DFT results

- MoGeO$_4$ (Cmmm, no. 65): r2SCAN meta-GGA max. atomic spin moment m$_s$ 1.340 μ_B
- La$_2$FeGaO$_6$ (P4/mmm, no. 123): r2SCAN meta-GGA (remark: doubtful) max. atomic spin moment m$_s$ 3.598 μ_B
- Cr$_2$F$_5$ (C2/c, no. 15), spins alternating (110) planes: vdW-DF2 max. atomic spin moment m$_s$ 3.673 μ_B, E − E(FM start) -0.69 meV per Cr atom; vs experiment: Cr2F5 (C2/c): ordered moment 2.66 μB (for Cr, 2 K, neutron powder diffraction)
- SrLaNi3O7 (Cm, no. 8): PBE+U max. atomic spin moment m$_s$ 2.050 μ_B
- Y$_2$CoCrO$_6$ (P2$_1$/c, no. 14): PBE+U max. atomic spin moment m$_s$ 2.900 μ_B
- HfTi2VS8 (Pmmm), -2% biaxial strain in the (100) plane: DFT (PBE) max. atomic spin moment m$_s$ 1.036 μ_B, strain energy E$_s$ 6.499 meV per atom, half-trace of the in-plane stress tensor (compression negative) -2.667 GPa
- Ca2LaRuO6 (R-3): r2SCAN meta-GGA (remark: not the ground state) max. atomic spin moment m$_s$ 1.642 μ_B
- NiPSe$_3$ (R3, no. 146), -1.5% biaxial strain in the (0001) plane: DFT-LDA max. atomic spin moment m$_s$ 0.900 μ_B
- CaNi$_3$Ti$_4$O$_{12}$ (Im$\bar{3}$, no. 204): r2SCAN meta-GGA max. atomic spin moment m$_s$ 1.660 μ_B
- CuCoF3 (R-3c): PBE+U max. atomic spin moment m$_s$ 2.790 μ_B
- CaMnS$_3$ (P6$_3$mc, no. 186), on the lattice of SrMnS3: DFT-LDA max. atomic spin moment m$_s$ 2.624 μ_B
- LiCr2InF8 (I422), +2.4% biaxial strain in the (001) plane, other dimensions held: DFT (PBE) max. atomic spin moment m$_s$ 3.657 μ_B, strain energy E$_s$ 4.412 meV per atom, half-trace of the in-plane stress tensor (compression negative) 2.990 GPa
- HfTi2VO8 (P2), +1.6% biaxial strain in the (010) plane, other dimensions held: WC max. atomic spin moment m$_s$ 0.931 μ_B
- MnCl2 (C2/m): r2SCAN meta-GGA max. atomic spin moment m$_s$ 4.413 μ_B
- MnO (R$\bar{3}$m, no. 166): r2SCAN meta-GGA max. atomic spin moment m$_s$ 4.431 μ_B; vs experiment: ordered moment 4.61 μB (for Mn, 2 K, neutron powder diffraction)
- FeIn2S4 (Fd-3m): HSE06 hybrid DFT max. atomic spin moment m$_s$ 3.393 μ_B